Computed values

YCo₂Ga₅ (space group P4/mmm, no. 123) / r2SCAN / volume 15.4 Å³ per atom
L12 Pt3Ga (space group Pm-3m) / PBE / volume 15.3 Å³ per atom; vs experiment: Pt3Ga (P4/mbm): volume 14.76 Å³/atom (diffraction)
BiPO4 (space group P21/m) / PBE / volume 14.2 Å³ per atom; vs experiment: volume 13.44 Å³/atom (diffraction)
KC2N3 (space group R3) / r²SCAN+rVV10 / volume 12.7 Å³ per atom; vs experiment: KC2N3 (P21/c): volume 17.37 Å³/atom (diffraction)
Ti3O4 (space group I4/mmm) / PBE / volume 10.1 Å³ per atom
ClO2F (space group P21/c) / r²SCAN+rVV10 / volume 15.1 Å³ per atom
Zr₅Pb₃Sn (space group P6₃/mcm, no. 193) / r2SCAN / volume 23.1 Å³ per atom
sodium tricyanomethanide (space group P6₃/mmc, no. 194), NSP calculation / r2SCAN / volume 9.7 Å³ per atom
Li₂TiS₃ (space group Immm, no. 71) / r2SCAN / volume 16.1 Å³ per atom
LaCoSc₄I₈ (space group P4/m, no. 83) / r²SCAN+U+rVV10 / volume 35.5 Å³ per atom
LuPt2In (space group Fm-3m) / PBE / volume 19.1 Å³ per atom
CoMoO(PO₄) (space group C2/c, no. 15) / HSE06 / volume 11.7 Å³ per atom
LiSrAgTe2 (space group Pnma) / r²SCAN+rVV10 / volume 27.6 Å³ per atom
elpasolite Cs₂NaYBr₆ / r²SCAN+rVV10 / volume 35.2 Å³ per atom; vs experiment: volume 36.12 Å³/atom (diffraction)
rock-salt CaTe (space group Fm-3m) / r2SCAN / volume 32.5 Å³ per atom; vs experiment: volume 31.93 Å³/atom (diffraction)
TaICl₃ (space group Immm, no. 71) / r²SCAN+rVV10 / volume 27.9 Å³ per atom
NiOsS₄ (space group P2₁/c, no. 14) / r2SCAN / volume 15.2 Å³ per atom
Cs₂HgFe(CN)₆ (space group Fm3̄m, no. 225), NSP calculation / r²SCAN+rVV10 / volume 19.5 Å³ per atom
CoHfO₃ (space group R3̄, no. 148) / r²SCAN+U / volume 11.6 Å³ per atom
MgV₇H₈ (space group Fm3̄m, no. 225) / PBE / volume 7.9 Å³ per atom
Cu₂SbTe (space group P2₁/c, no. 14) / r2SCAN / volume 23.8 Å³ per atom
NiMnI4 (space group Imma) / r²SCAN+U / volume 33.1 Å³ per atom
Cd2CoO4 (space group Fd-3m) / r²SCAN+U / volume 12.7 Å³ per atom
CoRh₂Se₄ (space group C2/m, no. 12) / r2SCAN / volume 18.6 Å³ per atom